First-principles data

- CsPaPo3 in Pm-3m: r2SCAN+rVV10 V/N 44 Å3/atom
- ordered ZrSb₀.₂₅As₀.₅P₀.₂₅ in P6̄m2: r2SCAN meta-GGA V/N 21 Å3/atom
- La₂TiPt₄Ge₃ in P4̄m2: r2SCAN meta-GGA V/N 20 Å3/atom
- RhGa₃ in P4₂/mnm: r2SCAN meta-GGA V/N 17 Å3/atom; vs expt.: RhGa3 (Cmc21): volume 15.56 Å³/atom (diffraction)
- PdSb₃Se₆ in P2₁/m: r2SCAN+rVV10 V/N 27 Å3/atom
- C₁₀H₁₀BCl₂F₄Mo in Pmmn: r2SCAN+rVV10 V/N 10 Å3/atom
- TbCoGe in Pnma: r2SCAN meta-GGA V/N 18 Å3/atom
- YIr2Si2 in P4/nmm: r2SCAN meta-GGA V/N 17 Å3/atom; vs expt.: volume 16.12 Å³/atom (293 K, diffraction)
- C9H3Co2FO6 in C2/c: r2SCAN+rVV10 V/N 11 Å3/atom; vs expt.: volume 11.00 Å³/atom (150 K, diffraction)
- In₁₄GaSn in P4/mmm: r2SCAN meta-GGA V/N 26 Å3/atom
- Y₄CS₂ in Cmmm: r2SCAN meta-GGA V/N 23 Å3/atom
- NaTl2RuF6 in Fm-3m: r2SCAN meta-GGA V/N 15 Å3/atom
- Zn2GeSiAs4 in I-4: r2SCAN meta-GGA V/N 22 Å3/atom
- Cs2WBr6 in Fm-3m: r2SCAN+U+rVV10 V/N 34 Å3/atom; vs expt.: volume 34.34 Å³/atom (diffraction)
- ordered Sr₁.₅Ca₀.₅PuN₃ in C2/m: r2SCAN meta-GGA V/N 16 Å3/atom
- Ag₄Au₄In₃ in Immm: r2SCAN meta-GGA V/N 19 Å3/atom
- ordered Rb₁.₅K₀.₅TlBr₃ in C2/m: r2SCAN+rVV10 V/N 38 Å3/atom
- Rb₂PaPuO₆ in P4/mmm: r2SCAN meta-GGA V/N 16 Å3/atom
- Ca₂CdSbP in Cmc2₁: r2SCAN+rVV10 V/N 26 Å3/atom
- Ga₃Pu(BO₃)₄ in C2: r2SCAN+U V/N 10 Å3/atom
- AgZn₃Ga in Cmcm: r2SCAN meta-GGA V/N 16 Å3/atom
- CaPb₃Br₈ in R3̄m: r2SCAN+rVV10 V/N 34 Å3/atom
- C34H44 in P-1: r2SCAN+rVV10 V/N 8 Å3/atom; vs expt.: volume 8.63 Å³/atom (223 K, diffraction)
- CsTl3In2Cl6 in C2/m: r2SCAN+rVV10 V/N 29 Å3/atom
- RbVI₃ in P6₃cm: r2SCAN+U+rVV10 V/N 38 Å3/atom; vs expt.: volume 37.76 Å³/atom (diffraction)
- Rb₃Ba₂NpTe₆ in C2/m: r2SCAN+rVV10 V/N 42 Å3/atom
- Ba₂UOsO₈ in P1̄: r2SCAN meta-GGA V/N 18 Å3/atom
- SrCu₅As₂ in Immm: r2SCAN meta-GGA V/N 16 Å3/atom
- BaMnTcO6 in P312: r2SCAN+U V/N 14 Å3/atom
- K₃Sc₂PaS₆ in C2/m: r2SCAN meta-GGA V/N 24 Å3/atom
- La₃Pt₃Zn in Cmcm: r2SCAN meta-GGA V/N 24 Å3/atom
- SrNiAl₃ in Pnma: r2SCAN meta-GGA V/N 19 Å3/atom